First-principles data

| Compound | Space group | Case | Theory | Result | experiment |
|---|---|---|---|---|---|
| Ca3Sc2O6 | I4/mmm | - | r2SCAN meta-GGA | calculated density 3.375 g/cm^3; mean nearest-neighbour distance 2.070 angstrom; lattice parameter a 3.986 angstrom; lattice parameter c 18.96 angstrom; average distance from the Sc site to its 5 nearest neighbors 2.013 angstrom | - |
| MgHgTe2 | Pmn21 | - | PET-OMat-S (machine-learned potential) | average volume per atom 35.6 Å^3/atom | - |
| tungsten diboride | #59 | - | MACE-MPA-0 (machine-learned potential) | average volume per atom 9.7 Å^3/atom | WB2 (P6/mmm): volume = 8.03 Å³/atom (diffraction) |
| CoNi5Al2 | #139 | - | PBEsol+SOC | electronic density of states near the Fermi level (within about 0.4 eV) 1.059 states/eV per atom; maximum site-projected spin moment 1.210 Bohr magnetons; largest single-atom μ_orb (magnitude) 0.078 Bohr magnetons | - |
| ordered In0.75Ga0.25Sb0.25As0.75 | #160 | - | GAM | ΔEf -0.14 eV atom⁻¹ | - |
| ordered In2Sn0.5Ge0.5S | #82 | - | PET-OMAD-S+D3(BJ) (machine-learned potential) | G_Hill 15.97 GPa; Young's modulus E in the Hill approximation 43.20 GPa; highest zone-center phonon frequency of the computed cell 247.7 cm-1; In2SnS–In2GeS mixing energy (I-42d endmembers as reference) 5.489 meV per atom; ν_VRH 0.353; longitudinal sound speed in the polycrystalline material 3.645 km s⁻¹ | - |
| In5NP3As | #44 | uniaxially strained by -1% along [100] | HISS+SOC | computed Eg^dir 0.834 eV; E_strain 0.799 meV per atom; axial stress under uniaxial loading (tensile positive) -1.117 GPa | - |
| SnSi2Ge3 | #156 | (0001)-plane biaxial strain: -1% | AM05 | electronic density of states near the Fermi level (within about 0.2 eV) 0.100 states/eV per atom; E_strain 2.297 meV per atom; avg. in-plane stress (+ = tension) -1.517 GPa | - |
| ordered SrMg0.5Zn0.5 | #123 | sheared by +3.38% between the [100] and [001] axes | HSE06 hybrid DFT | electronic density of states near the Fermi level (within about 0.2 eV) 0.687 states/eV per atom; avg. Fermi velocity vF 4.263 10⁵ m/s; E_strain 2.616 meV per atom; shearing stress 0.732 GPa | - |
| α-ThSi2-type lanthanum digermanide | - | uniaxially strained by +1.5% along [001] | HSE06 hybrid DFT | lowest optical phonon frequency at Γ (imaginary shown as negative) 60.29 cm-1 | - |
| La2SnSe | R-3m | - | SCAN+rVV10 | computed bandgap energy 0.00 eV | - |
| ordered BeSe0.5Te0.5 | #122 | - | DFT-LDA | incompressibility 73 GPa | - |